Computed values

Formula & Symmetry & System & Method & Remark & Volume [Å³ per atom] & measured \\
\hline
C15 ZrCo2 & Fd-3m & - & TM & - & 13 & volume = 13.89 Å³/atom (diffraction) \\
Pt1 Se1 Te1 & No. 31 & - & DFT (LDA) & - & 22 & - \\
Ba1 Mg1 Mo1 O6 Sr1 & No. 216 & pressure: 15 GPa & CHGNet 0.3.0 (machine-learned potential) & - & 12 & - \\
Be1 Cd3 O4 & No. 121 & - & DFT-r2SCAN & - & 13 & - \\
YNiCu & P-6m2 & - & DFT-HSE06 & - & 18 & - \\
Cl1 Cs2 Hg1 & No. 63 & - & DFT-HSE06 & - & 49 & - \\
Mg2 Mo1 O8 Sc2 W1 & No. 12 & - & LC-ωPBE & not the ground state & 12 & - \\
Ge3 S2 Sn2 Te3 & No. 8 & - & BEEF-vdW & doubtful: it relaxed to a cell whose proportions differ from the given one's by over 8% & 29 & - \\
Au3 Pt2 & No. 166 & - & DFT-PBEsol & - & 16 & - \\
CsNbO3 & R3m & - & MACE-MPA-0 (machine-learned potential) & - & 16 & CsNbO3 (P21/c): volume = 18.67 Å³/atom (diffraction) \\
Cd1 Cl4 Cu2 & No. 111 & - & GFN1-xTB (tight binding) & - & 24 & - \\
TiTaWRu & P4mm & - & DFT-r2SCAN & - & 16 & - \\
CSi7 & Amm2 & - & GFN1-xTB (tight binding) & - & 19 & - \\
hexagonal MnCoGe & - & - & HSE03 & - & 13 & - \\
manganese aluminum & No. 221 & under biaxial strain of +1.6% in the (110) plane & DFT-r2SCAN & - & 14 & - \\
ScTe & P63/mmc & at 4.5 GPa & DFT (LDA) & - & 22 & ScTe (P63/mmc) at ambient pressure: volume = 24.71 Å³/atom (293 K, diffraction) \\
As5 Mn2 P3 & No. 1 & - & r2SCAN+rVV10 & - & 17 & - \\
Al4 In1 Sb5 & No. 44 & - & PET-OMat-S (machine-learned potential) & - & 31 & - \\
niobium diphosphide & No. 12 & uniaxially strained by +1.2% along [010] & r2SCAN+rVV10 & - & 16 & - \\
Cl6 Cu2 In1 Tl1 & No. 148 & pressure: 2 GPa & DFT-r2SCAN & - & 25 & - \\
Mo1 Ta4 W1 & No. 65 & - & DFT-HSE06 & - & 17 & - \\
chalcopyrite copper gallium sulfide & - & - & DFT-HSE06 & - & 19 & volume = 18.75 Å³/atom (diffraction) \\
Nb2 S1 Se1 & No. 25 & - & DFT-HSE06 & - & 16 & - \\
Au1 Li2 Zn1 & No. 216 & - & LAK & - & 15 & - \\
Ca4 Pt1 & No. 221 & - & PET-OMat-S (machine-learned potential) & - & 36 & - \\
B3 beryllium sulfide & - & - & PET-OMat-S+D3(BJ) (machine-learned potential) & - & 14 & - \\
Al1 Au2 In1 S2 Se2 & No. 1 & - & rev-vdW-DF2 & - & 24 & - \\
CsCl-type PdCu & - & - & DFT-PBEsol & - & 13 & volume = 13.34 Å³/atom (diffraction) \\
Pb4 S3 Se5 & No. 8 & - & DFT-PBEsol & - & 27 & - \\
As3 Mg2 Sb1 Sr4 & No. 8 & - & PET-OMat-S (machine-learned potential) & - & 31 & - \\
Br4 Cu2 Li1 Rb1 & No. 23 & - & DFT-r2SCAN & - & 30 & - \\
Ba1 F1 Ge1 Sc1 & No. 129 & - & DFT-PBEsol & - & 24 & - \\